DFT results

Compound; Space group; Case; expt.; Method; Remark; Result
Cd2HgSSe2; Imm2; (100) facet, 8.5 Å film; -; DFT (PBEsol); -; surface energy γ 0.31 J m-2
L10 PdPt; P4/mmm; (101) facet, 13.5 Å film; -; DFT (PBEsol); -; "mean NN distance 2.733 angstrom; film thickness (nucleus to nucleus) 11.31 angstrom; minimum atomic pair distance r_min 2.716 angstrom"
Al2As3Ga; Imm2; (010) facet, 12.2 Å film; -; SCAN; doubtful: it includes the strain energy of another functional's geometry; surface energy γ 0.89 J m-2
gallium antimonide (GaSb); -; (110) slab, about 13 Å thick, with As for the outermost Sb; -; DFT (PBEsol); -; electron affinity (EA) 4.26 eV
Ag3KSe2; C2/m; -; a = 16.61, b = 4.384, c = 8.759 Å (crystal structure determination, on the paper's own axes); DFT (PBE); -; "length of lattice vector a 16.70 angstrom; lattice parameter b 4.422 angstrom; unit-cell parameter c 8.949 angstrom; density 5.788 g/cc; mean NN distance 2.770 angstrom; lattice parameter β (conventional cell) 115.3 °"
NiPd; R-3m; -; -; DFT (r2SCAN); -; "DOS near EF (about ±0.2 eV) 0.580 states/eV per atom; average Fermi velocity 4.913 10⁵ m/s; near-EF spin polarization -50.32 %; maximum atom-resolved spin moment 1.015 μ_B"
CdHg2Te3; -; (010) slab, about 14 Å thick ({110} on the underlying cubic axes); -; DFT (PBE); -; electron affinity (EA) 4.17 eV
L12 TiCo3; Pm-3m; (111) surface, 6.1 Å film; -; DFT (PBEsol); -; work function φ 4.91 eV
Cu; Fm-3m; Fe substituting for Cu, 1 in 27; -; DFT (PBE); -; "near-EF spin polarization -28.30 %; net spin magnetisation per cell 3.118 μ_B; maximum atom-resolved spin moment 2.645 μ_B"
Hf3S10Zr2; C2/m; ultrathin sheet, 1 layer; -; MACE-MPA-0+D3(BJ) (machine-learned potential); -; formation energy from the elements -1.58 eV/atom
RhCuAl4; I422; -; -; TPSS; -; DOS near EF (about ±0.4 eV) 0.401 states/eV per atom
CN2Ti2Zr; P3m1; (11-20) facet, 7.7 Å film; -; DFT (r2SCAN); -; DOS near EF (about ±0.2 eV) 0.370 states/eV per atom
NZr2; P4_2/mnm; (001) facet, 6.5 Å film; -; DFT (PBE); -; work function φ 3.03 eV
HfNb2O9Sr3; Cmmm; -; -; DFT (r2SCAN); -; DOS near EF (about ±0.4 eV) 0.192 states/eV per atom
CN2Zr3; P-3m1; -; -; DFT (PBEsol); -; DOS near EF (about ±0.4 eV) 0.297 states/eV per atom
GeO4Si; C2; substitutional nitrogen impurity at the oxygen site (NO) (site 2 of 5), 1 in 24; -; DFT (PBEsol); -; "length of lattice vector a 8.918 angstrom; lattice parameter b 5.059 angstrom; unit-cell parameter c 8.427 angstrom; mean distance between the dopant and its 2 nearest neighbours 1.701 angstrom; change in cell volume per atom 0.412 %"
2H-molybdenum disulphide; P6_3/mmc; substitutional arsenic impurity at the sulfur site (AsS), under +3.6% of biaxial strain in the (0001) plane, 1 in 16; -; DFT (PBE); doubtful: it includes the strain energy of another functional's geometry; substitution energy E_sub 1.66 eV
wurtzite aluminum antimonide; -; (11-20) facet, 8.8 Å film; -; TPSS; doubtful: it includes the strain energy of another functional's geometry; surface energy γ 0.49 J m-2
Rh3Si2; P-3m1; (0001) facet, 10.1 Å film; -; DFT (PBEsol); -; "mean NN distance 2.393 angstrom; film thickness (nucleus to nucleus) 8.115 angstrom; minimum atomic pair distance r_min 2.350 angstrom"
scheelite-type lutetium orthovanadate; -; (001) facet, 11.0 Å film; -; DFT (PBE); -; IP 7.37 eV
Ba6KRb; P-6m2; -; -; PET-MAD-S 1.6 (machine-learned potential); -; "shear modulus (VRH average) 4.18 GPa; Young's modulus E in the Hill approximation 9.85 GPa; Γ-point frequency of the computational cell's topmost phonon branch 80.54 cm-1; energy of mixing ΔE_mix (reference states: KBa3 and RbBa3, both in space group P63/mmc) 0.765 meV atom⁻¹; Poisson's ratio from the Hill-averaged bulk and shear moduli 0.178; longitudinal sound speed in the polycrystalline material 1.938 km/s"
SnGe; P63mc; P substituting for Ge, 1 in 18; -; DFT (LDA); doubtful; DOS near EF (about ±0.4 eV) 0.138 states/eV per atom
CsK2Nb4O12Rb; I4/mmm; -; -; r²SCAN+rVV10; doubtful; direction-averaged hole mass mh (harmonic mean) 1.468 m₀
TaW3Si8; P4/mmm; Nb substituting for W (site 2 of 2), 1 in 6; -; DFT (r2SCAN); doubtful; substitution energy E_sub -0.44 eV